Simulation summary

Q: What does DFT (r2SCAN) give for chalcopyrite Ga₀.₅Al₀.₅As?
A: The volume is 22.8 Å³ per atom.

Experiment gives Ti2S (Pnnm) a volume of 14.72 Å³/atom (diffraction).
Task: estimate the TM result for hexagonal Ti₂S (space group P6₃/mmc, no. 194).
Answer: volume 15.8 Å³ per atom